Calculated properties

When an intermetallic Fe5Ir3(010) slab (space group Cmmm) is calculated with r²SCAN, the surface energy is 2.47 J/m².
We ran r²SCAN+rVV10 on B4F9P (space group Pnma) and found that its hole polaron level depth (ε_pol − E_VBM) is 2.33 eV and its self-trapping energy for holes is 0.99 eV.
Measurements on Al4CaO7 (C2/c) find a volume of 12.40 Å³/atom (diffraction). When grossite (Al4CaO7) is calculated with first-order quasi-harmonic phonons in HSE06 (with r²SCAN's k-mesh correction), the vibrationally corrected HSE06 volume V at T = 300 K is 12.53 A^3/atom and the fraction of the positive contribution to thermal expansion canceled by modes with negative Grüneisen parameters at 300 K (HSE06) is 26 %.
We ran r²SCAN on a neutral O-site vacancy (V_O) in tin iridium oxide SnIrO4 (space group Cmmm) (O-rich) and found that its energy of formation is 3.61 eV.
When the (100) surface of Sc (space group Fm-3m) is calculated with r²SCAN+rVV10, the surface energy is 1.28 J/m².
When the zirconium nickel carbide Zr3Ni3C (space group Fd-3m) is calculated with r²SCAN, the surface energy γ of the lowest-energy face in its most stable termination is 1.97 J/m² and the work function of the most stable termination of the lowest-energy surface is 3.45 eV.
When the cesium lanthanum oxide CsLa3O5 (space group Pnma) is calculated with HSEsol, the formation enthalpy is -3.13 eV atom⁻¹.
When the (10-1) surface of CuMgO2 (space group C2/m) is calculated with r²SCAN (remark: on (10−1), N next to Cu and Mg, H to O), the DFT-r2SCAN energy of side-by-side NH3 dissociation products is 0.60 eV.
When the (20-1) face of strontium copper zinc phosphide Sr17Cu18ZnP18 (space group C2) is calculated with r²SCAN, the surface energy is 0.92 J/m².
Measurements on Nd2W3O12 (C2/c) find a volume of 14.36 Å³/atom (293 K, diffraction). When the neodymium tungsten oxide Nd2W3O12 (space group C2/c) is calculated with HSE06, the atomic volume is 14.7 A^3/atom.
When a neutral Te-site vacancy (V_Te) in lithium thulium telluride Li3Tm4Te8 (space group P-3m1) is calculated with r²SCAN+rVV10 (remark: 4f moments left out), the change in net magnetic moment per vacancy is 0.00 μB.
We ran a search for hops corrected in HSE06 (with a learned potential, which alone relaxed some or all structures) on pyroxene CaCoGe2O6 and found that its HSE06-calculated migration energy Em of Cu_i along the easiest route is 0.487 eV.
When KP2S6Sb (space group P21) is calculated with r²SCAN+rVV10, the formation enthalpy is -0.58 eV atom⁻¹.
When spinel Lu2MgSe4 is calculated with r²SCAN, the shear modulus μ is 23 GPa and the Young's modulus is 61 GPa.
When the strontium magnesium fluoride SrMgF4 (space group Cmc21) is calculated with r²SCAN+rVV10, the net magnetization is 0.00 μB/atom.
We ran HSE06 on the indium vanadium oxide InVO4 (space group I-4) and found that its calculated band gap is 4.68 eV.
We ran r²SCAN on S3Te2Y6 (space group C2/m) and found that its degree of elongation of the equilibrium particle shape is 1.01, its flatness of the Wulff construction is 1.01, its fraction of the Wulff shape covered by the predominant {hkl} family is 65 %, its weighted surface energy γ̄ (Wulff shape) is 0.602 J/m², its formation energy of a 5 nm nanoparticle is -1.607 eV atom⁻¹ and its Wulff crystal sphericity is 0.81.
When the barium rhodium antimonide Ba2Rh12Sb7 (space group P-6) is calculated with r²SCAN, the current spin polarisation (positive for majority spin) is 0.00 %, the smallest unscreened plasma frequency for any polarisation direction is 1.35 eV, the free-carrier plasma frequency along the direction where it is highest is 1.89 eV, the electron mean free path–resistivity product λρ_0 is 35.6 10⁻¹⁶ Ω m², the resistivity times electron mean free path along the axis where the product is smallest is 25.1 10⁻¹⁶ Ω m² and the resistivity scaling figure of merit ρ0 × λ (worst axis) is 45.0 10⁻¹⁶ Ω m².
When the gallium vanadium oxide Ga3VO7 (space group R3m) is calculated with r²SCAN, the formation enthalpy is -2.20 eV atom⁻¹.
We ran r²SCAN+rVV10 on intermetallic BaIn (space group R-3m) and found that its atomic volume is 45.1 A^3/atom.
When the praseodymium molybdenum nitride PrMoN2 (space group Pnma) is calculated with r²SCAN, the atomic volume is 13.5 A^3/atom.
When the (111) face of nickel silicide Ni3Si (space group Pm-3m) is calculated with r²SCAN, the r2SCAN energy change on adsorption of H2O without dissociation is -0.45 eV.
When a neutral S-site vacancy (V_S) in ordered Mg0.2Zn0.8S (space group Cmc21) (S-rich) is calculated with r²SCAN, the energy of formation is 4.05 eV.
When an Ag2SeSiTe2(100) slab (space group Cmc21) is calculated with r²SCAN+rVV10, the ionization potential (IP) is 5.24 eV.